We ran rev-vdW-DF2 on tetragonal Ba₂MgZnN (barium magnesium zinc nitride) (space group P4/mmm) and found that its theoretical band gap Eg is 0.00 eV.

When Ca3V2O8 (space group C2/m) is calculated with GW (G₀W₀@r2SCAN), the theoretical band gap Eg is 5.85 eV. Experiment gives Ca3V2O8 (R3c) a band gap of 3.55 eV (powder, UV-vis diffuse reflectance).

We ran HSE on LaInHgS3 (space group Cmcm) (+1% uniaxial strain along [100]) and found that its theoretical band gap Eg is 1.30 eV.

We ran LDA on ZrFe2Ge (space group Fm-3m) (remark: doubtful: the gap is so narrow that the bands may be crossed or inverted) and found that its theoretical band gap Eg is 0.06 eV.

We ran HSE12s on tetragonal Mg₃Cd₂ZnTe₆ (magnesium cadmium zinc telluride) (space group P4̄m2) (uniaxially strained by +0.5% along [001]) and found that its theoretical band gap Eg is 2.39 eV.

We ran GGA-PBEsol on hexagonal U₂Ni₃Al intermetallic (space group P6₃/mmc) and found that its theoretical band gap Eg is 0.00 eV.

We ran HSE on lithium niobate-type zinc metagermanate (-2.4% (112̄0) biaxial strain) and found that its theoretical band gap Eg is 3.98 eV.

When cubic LiRa₂ReO₆ (lithium radium rhenium oxide) (space group Fm3̄m) is calculated with DSH, the theoretical band gap Eg is 4.11 eV.